DFT results

Sr5Nb2O10 in P21 / r²SCAN+rVV10 / density: 5.03 g/cm³ / cohesive energy: 6.22 eV/atom
Ca6Pd2Ru in P-62m, #189 / r²SCAN / computed band gap: 0.00 eV
Ca3MgSe4 in Pm-3m, #221, compare: mixture / GGA-PBEsol / volume in PBEsol: 24.17 Å³ per atom / formation energy in PBEsol: -1.817 eV per atom
CrCu3S4 in P-43m, #215 / r²SCAN / energy of formation: -0.51 eV per atom
F6Li2Sn in P-31m, #162, (0001) facet, against: Si / band alignment (HSE06, as a correction to r²SCAN+rVV10) / barrier for electrons from silicon by HSE06 at the most stable face: 0.41 eV / barrier for holes from silicon by HSE06 at the most stable face: 6.18 eV / limiting barrier from silicon by HSE06: 0.41 eV
h-InO3Y / r²SCAN / density: 5.97 g/cm³ / energy above competing phases: 4 meV/atom / cohesive energy: 5.87 eV/atom
PtSbTe in P213, #198 / r²SCAN+rVV10 / density: 10.40 g/cm³ / energy above competing phases: 49 meV/atom / cohesive energy: 4.24 eV/atom / states at Fermi level: 0.43 per eV per atom
Pt3Sc4Sn in P4/mmm, #123, (100) facet / RPBE (remark: on the ScPt side of (100), next to Pt and Sc, at a higher saddle than the lowest, with the bond at 1.79 Å) / transition-state energy for splitting N2 in RPBE: 0.66 eV
Al3O6Ru in R32, #155 / r²SCAN / energy of formation: -2.68 eV per atom
Fe6NiO24RhSr8 in Pm-3m, #221 / r²SCAN / energy of formation: -2.17 eV per atom
Be2Ga5P5Se2 in Imm2 / HSE / computed least direct gap: 2.34 eV / density: 4.13 g/cm³ / energy above competing phases: 27 meV/atom
Co2Ir7Mn in Pm, #6 / r²SCAN / largest atomic moment: 3.62 μB / magnetisation: 0.11 T / size of the spin polarisation at Fermi level: 13 % / lead of parallel spins over the best other order: -75 meV per magnetic atom
Mg2HfTiO6 in R3, neutral O vacancy / r²SCAN+U / change of the net moment by a vacancy: 0.00 μB
Ga2HfZn in P42/mmc, #131 / r²SCAN / energy of formation: -0.42 eV per atom
AlGaTe2 in P-6m2, #187 / optB86b-vdW / volume: 30.9 Å³ per atom
CMoV in P31m, #157 / r²SCAN / net moment: 0.00 μB per atom
GaNb3O9 in Pmc21, #26 / HSE / energy of formation: -2.51 eV per atom
NaY2BiS2 in P-3m1 / r²SCAN / volume: 25.7 Å³ per atom
CsGe4Ni12Te8 in P-6m2, #187 / r²SCAN+rVV10 / bulk modulus: 30 GPa
BiNb5O15 in P-1, #2 / HSE / computed band gap: 2.39 eV
Mg4SSe3 in P-43m, #215 / r²SCAN+rVV10 / volume: 25.1 Å³ per atom
Pt7Rh9Ta4 in P4/mmm, #123 / r²SCAN / energy of formation: -0.58 eV per atom
Na2O12RhScSi4 in P2/c, #13 / r²SCAN / volume: 11.0 Å³ per atom
Al in Pm, #6, no spin / r²SCAN / density: 2.50 g/cm³ / cohesive energy: 3.53 eV/atom / states at Fermi level: 0.351 per eV per atom [experiment: Al (Fm-3m): density 2.7 g/cm³ (cast), cohesive energy 3.39 eV per atom (sublimation energy)]
elpasolite Cl6Cs2InNa / HSE / computed least direct gap: 4.58 eV / computed band gap with spin-orbit coupling: 4.55 eV [experiment: optical gap 4.9 eV (powder, UV-vis absorption)]
In2MgS3Se in P41, #76 / HSE / computed least direct gap: 1.76 eV
AsCaPtSr2Te2 in P63/mmc, #194 / r²SCAN / computed band gap: 0.00 eV
KNbO6Te in Ima2, #46 / r²SCAN / volume: 15.2 Å³ per atom
GaGeAsO6 in P312 / G0W0 from r²SCAN (with r²SCAN's spin-orbit coupling added) / computed least direct gap by G0W0 with spin-orbit coupling: 4.53 eV / computed excess of the least direct gap over the band gap by G0W0 with spin-orbit coupling: 0.03 eV
Ag16AlB7Ga8O32 in I-4, #82, (110) facet / r²SCAN / surface energy: 0.92 J/m²
GeLiSe2 in P21/c, #14 / r²SCAN+D4 / density: 3.99 g/cm³ / energy above competing phases: 40 meV/atom [experiment: GeLiSe2 (triclinic): density 4.255 g/cm³ (X-ray density)]
GeNb18S36Sc5 in P312, #149 / r²SCAN+rVV10 / density: 4.59 g/cm³ / energy above competing phases: 0 meV/atom / cohesive energy: 5.84 eV/atom / states at Fermi level: 0.08 per eV per atom